DFT results

With MACE-MPA-0 (machine-learned potential), we obtain for TaIrAuNi (I-4m2) an elastic tensor component C44 of 105.2 GPa, a Poisson's ratio (Hill) of 0.335, a polycrystalline longitudinal sound velocity of 4.542 km/s, an isotropic aggregate VS of 2.262 km/s and an elastic Debye temperature θD of 306.7 K.
Calculations on LaSrAsS (R3m) (under +5.4% shear between [11-20] and [0001]) with HSE06 yield a calculated VBM–CBM gap of 1.28 eV.
With LDA, we obtain for rock-salt MgTe (remark: doubtful: it includes the strain energy of another functional's geometry) an E − EZB of -17.45 meV atom⁻¹.
Calculations on MgSiAsP (I212121) with SOGGA yield a directional harmonic mean hole mass ⟨1/mh*⟩⁻¹ of 0.278 mₑ.
Calculations on SnAgAu (Imm2) with HSE06 (remark: doubtful: it relaxed to a cell whose proportions differ from the given one's by over 8%) yield a volume per atom of 21.4 Å^3/atom.
With r2SCAN, we obtain for Mn2TaHf (P4/mmm) a magnetic moment of 0.14 Bohr magnetons per atom.
With PET-OMat-S (machine-learned potential), we obtain for Al5Cu (P2/m) a minimum optical phonon frequency ω_min at the Γ point (imaginary modes negative) of 85.51 cm⁻¹.
With r2SCAN+SOC, we obtain for In5AgY (P4/mmm) a volume per atom of 24.5 Å^3/atom.
Calculations on Sn9C (R3m) with HISS yield a volume per atom of 30.7 Å^3/atom.
Calculations on ordered Sr0.5Ca0.5PtGe3 (Amm2) with HISS yield a DOS within ~0.2 eV of EF of 0.269 states/eV per atom.
With r2SCAN, we obtain for PtRh2ScB (P4/mmm) a DOS within ~0.2 eV of EF of 0.053 states/eV per atom.
With LDA, we obtain for Cu3Au-type Pt3Cr (+1.5% isotropic strain within the (001) plane) (remark: without LO-TO splitting) a top zone-centre optical mode of 204 cm⁻¹.
Calculations on ordered YSc0.5In0.5N2 (Cmmm) (-1% strain applied along the [010] axis) with PBEsol yield a minimum optical phonon frequency ω_min at the Γ point (imaginary modes negative) of 82.82 cm⁻¹.
Calculations on BaAs (P-62m) with PBEsol (remark: doubtful: the gap is so narrow that the bands may be inverted) yield a directional harmonic mean hole mass ⟨1/mh*⟩⁻¹ of 0.652 mₑ.
Calculations on BaCuScSe3 (P21/m) with PBEsol yield a volume per atom of 24.1 Å^3/atom.
Calculations on VN (I41md) with PBEsol yield a volume per atom of 8.3 Å^3/atom. Experimentally, VN (Fm-3m) has a volume of 8.82 Å³/atom (293 K, diffraction).
Calculations on HfNbCrN3 (Imm2) with PET-OMat-S (machine-learned potential) yield a volume per atom of 10.6 Å^3/atom.
With HSE06, we obtain for GdKTe2 (R-3m) (+0.8% strain applied along the [0001] axis) a calculated VBM–CBM gap of 1.73 eV.
With PBEsol, we obtain for ordered Cd0.75Hg0.25SbAs (R3m) (+3% isotropic strain within the (0001) plane) a calculated VBM–CBM gap of 0.00 eV.
With HSE06, we obtain for chalcopyrite SnCdAs2 (-0.5% isotropic strain within the (100) plane) a calculated direct band gap of 0.290 eV, a strain energy of 0.375 meV atom⁻¹ and a direction-averaged in-plane stress σip (positive for tension) of -0.380 GPa. As measured, unstrained SnCdAs2 (chalcopyrite, I-42d) has a band gap of 0.26 eV (0 K).
Calculations on Sb2Se3 (P-3m1) with r2SCAN+D3(BJ) (remark: without LO-TO splitting) yield a top zone-centre optical mode of 212 cm⁻¹. Measurements on Sb2Se3 (Pnma) find a highest zone-centre phonon of 213 cm⁻¹ (at 300 K, by Raman spectroscopy, on a single crystal).
Calculations on GaSc3O (Pm-3m) with HSE06 yield a calculated VBM–CBM gap of 0.00 eV.
Calculations on Mg2RuIn3 (R-3m) with r2SCAN yield a volume per atom of 21.0 Å^3/atom.
Calculations on TiLi2TeO6 (R3) with r2SCAN+D3(BJ)-ATM yield a static relative permittivity of 14.0.